Compound  Symmetry  Case  Functional  Remark  Result  experimental value
TaPt6Zn  P4/mmm  -  PBEsol  -  V/N 14.9 A^3/atom  -
AgMnF6  P-1  -  r²SCAN+U  -  formation enthalpy -2.08 eV/atom  -
rock-salt ZnO  Fm-3m  -  r²SCAN+rVV10  -  V/N 9.6 A^3/atom  ZnO (P63mc): volume = 11.90 Å³/atom (293 K, diffraction)
VSc17B36  R-3m  -  r2SCAN  -  shear modulus of elasticity 208 GPa; elastic modulus 462 GPa  -
Li2CdSnS4  Pmn21  (010) surface  r²SCAN+rVV10  -  χ (semilocal DFT) 3.87 eV; semilocal ionization energy 6.33 eV  -
ZrTi2Bi  Cmcm  (010) surface  r2SCAN  -  electron work function 3.12 eV  -
Ga2CdSiAs4  I-42m  -  HSE06+D3  -  formation enthalpy -0.28 eV/atom  -
Th2Se3  Pnma  (301) surface  r2SCAN  -  surface energy per unit area 0.80 J/m2  -
Ba2ErO3Br  P4/nmm  no spin  r2SCAN  -  V/N 21.0 A^3/atom  -
Sc5Ge2Sb2  Cmce  -  r2SCAN  -  compression modulus 77 GPa  -
In3Mo15Se19  P21/m  -  r2SCAN  -  volumetric mass density 6.51 g cm⁻³; signed distance to the hull of all other phases (positive above) 2 meV/atom; cohesive energy per atom 4.37 eV/atom; electronic DOS g(E_F) 0.38 per eV per atom  -
Cr47WC48  P-62m  -  r2SCAN  -  formation enthalpy 0.09 eV/atom  -
Ta3LaSr2O11  Immm  -  HSE06  -  net magnetic moment μ 0.00 μB/atom  -
La2Ir3Ge5  Ibam  -  r2SCAN  -  compression modulus 141 GPa  -
NiNdB5O10  P2_1/c  -  r2SCAN  4f moments left out; the magnetic order is undecided  maximum local magnetic moment 1.68 μ_B; magnetization 0.15 T; energy by which FM order is favored over the best competing order 0.0 meV per magnetic atom  -
Ti6N  P-31c  -  r2SCAN  -  V/N 15.4 A^3/atom  -